| Compound | Space group | System | experiment | Method | Remark | Work function φ [eV] |
|---|---|---|---|---|---|---|
| TiTaAl4 | Amm2 | (010) surface, 3.9 Å film | - | r2SCAN | - | 4.17 |
| bcc Fe | Im-3m | (111) surface, 4.0 Å film | work function 4.81 eV ((111) face) | PBEsol | - | 4.02 |
| (11-20) silver surface | R-3m, #166 | 5.7 Å film | Ag (phase not stated): work function 4.6 eV (polycrystal, Richardson value with fitted prefactor, thermionic emission) | PBEsol | - | 4.26 |
| (010) Fe3Co surface | Cmmm, #65 | 4.0 Å film | - | LDA | - | 5.07 |
| ordered In0.5Ga0.5Te | - | substitutional Ge impurity at the Ga site (GeGa) in a sheet, 11.1% Ge | - | LDA | doubtful | 4.72 |
| gold | - | (111)-cut slab, about 9 Å thick, with Mo for the outermost Au | - | PBE | - | 5.08 |
| (110) nickel disilicide surface | Fm-3m, #225 | 5.8 Å film | NiSi2 (Fm-3m): work function 5.03 eV | r2SCAN | - | 5.06 |
| HfTi2 | C2/m | (110) surface, 11.5 Å film | - | PBE | - | 3.37 |
| (11-20) hcp thallium surface | - | 10.3 Å film | Tl (P63/mmc): work function 4.02 eV | PBEsol | - | 3.77 |
| Fe2CoNi | Pmmm | (110) surface, 8.2 Å film | - | PBE | - | 4.83 |
| (100) ε-Cu3Sn surface | Pmmn, #59 | 4.3 Å film | - | PBEsol | - | 4.62 |
| VSnS2Se2 | Pm, #6 | 2D sheet, 2 layers | - | LDA | doubtful | 5.75 |